Calculated properties

r²SCAN run on Y4AsP2Se [P2/m], biaxially strained by -1.5% in the (001) plane finished: volume = 23 Å³/atom
GGA-PBEsol run on CdSiN2 [I-42d], -2.4% biaxial strain in the (001) plane finished: volume = 12 Å³/atom
HSE run on SrMg2Sn2 [I4/mmm] finished: volume = 29 Å³/atom
SevenNet-0 (machine-learned potential) run on Au2ZnGeS3Te [Cm] (remark: doubtful: it relaxed to a cell whose proportions differ from the given one's by over 8%) finished: volume = 26 Å³/atom
HSE run on MgSc2In [P4/mmm] finished: volume = 23 Å³/atom
GGA-PBEsol run on K2PdCl4 [P4/mmm] finished: volume = 29 Å³/atom [experiment: volume 28.77 Å³/atom (diffraction)]
DFT-LDA run on LiNbO3-type ZnGeO3 finished: volume = 9 Å³/atom
GGA-PBEsol run on KHI2 [I4/mcm], biaxially strained by +3% in the (001) plane finished: volume = 35 Å³/atom
MACE-MPA-0 (machine-learned potential) run on ordered CoPt4Zn0.5Cd0.5 [I4/mmm] finished: volume = 15 Å³/atom
GGA-PBEsol run on PdPtF6 [R-3], under uniaxial strain of +1% in the [0001] direction finished: volume = 13 Å³/atom [experiment: unstrained PdPtF6 (R-3): volume 13.11 Å³/atom (diffraction)]
DFT-LDA run on Y2GeS [R-3m] finished: volume = 22 Å³/atom
HSE06+D3 run on GeCl3 [R-3] finished: volume = 33 Å³/atom
SCAN run on PtAu2 [I4/mmm] finished: volume = 16 Å³/atom
AM05 run on RbBaP [P63/mmc] finished: volume = 32 Å³/atom
r²SCAN run on Ga4NAs2Sb [I-42m], at p = 1 GPa finished: volume = 20 Å³/atom
HSE run on C11b Cr2Al [I4/mmm], +1% uniaxial strain along [100] finished: volume = 12 Å³/atom
GGA-PBEsol run on ordered AgHgPSe2.5S1.5 [P1] finished: volume = 23 Å³/atom
MACE-MPA-0 (machine-learned potential) run on PtCu2In [P4/mmm] finished: volume = 15 Å³/atom
SCAN+rVV10 run on BaSnF6 [Cmme] finished: volume = 14 Å³/atom
r²SCAN-L run on Hf2NbCN2 [I4/mmm] finished: volume = 12 Å³/atom
MACE-MPA-0 (machine-learned potential) run on Nb6Mo [C2/m] finished: volume = 18 Å³/atom
GGA-PBEsol run on Ba2ZnCuAl6 [R-3m] finished: volume = 23 Å³/atom
rSCAN run on zinc-blende HgTe finished: volume = 36 Å³/atom [experiment: volume 33.85 Å³/atom (diffraction)]
rVV10 run on Mo7Ge [Pm-3] finished: volume = 16 Å³/atom